DFT results

## Ta₃Mo₂ in I4/mmm, Mn on the Mo site, 1 in 10
HSE06 results
substitution energy: 1.52 eV

## Nb₂Pt in I4/mcm
MACE-MPA-0 (machine-learned potential) results
elastic constant C44: 74.37 GPa
Poisson's ratio (Hill average): 0.368
longitudinal speed of sound in a polycrystal: 5.031 km/s
transverse speed of sound in a polycrystal: 2.296 km/s
elastic Debye temperature: 294.7 K

## (100)-oriented CaPt₂AlGe surface in P4/nmm, 8.2 Å film
r²SCAN results
mean distance to the nearest neighbour: 2.584 Å
distance between the film's outermost nuclei: 6.832 Å
shortest distance between two atoms: 2.418 Å

## NaBiZr2O6 in R3, Sb substituting for Bi, 1 in 4
HSE06 results
substitution energy: 0.04 eV

## MgRh2Pt in P4/mmm, Pd substituting for Rh, 1 in 16
r²SCAN+SOC results
density of states within about 0.4 eV of the Fermi level: 0.774 states/eV per atom

## YInSe3 in P21/m, (010) surface, 14.5 Å film
r²SCAN results
remark: doubtful: the cells may differ in a second way, such as a distortion that only some of them made, so their differences needn't come from the stated change
surface energy: 0.51 J/m2

## ErIr₂Si₂ in I4/mmm
LDA+U results
remark: doubtful: the cell isn't fully relaxed
density of states within about 0.4 eV of the Fermi level: 0.503 states/eV per atom
spin polarisation near the Fermi level: -42.56 %
largest spin moment on one atom: 2.537 μB
expt.: ordered moment 8.76 μB (for Er, neutron diffraction and Mössbauer study)

## MnPd4Al5 in P4/mmm, (110) surface, 6.4 Å film
r²SCAN results
net magnetic moment: 0.38 μB/atom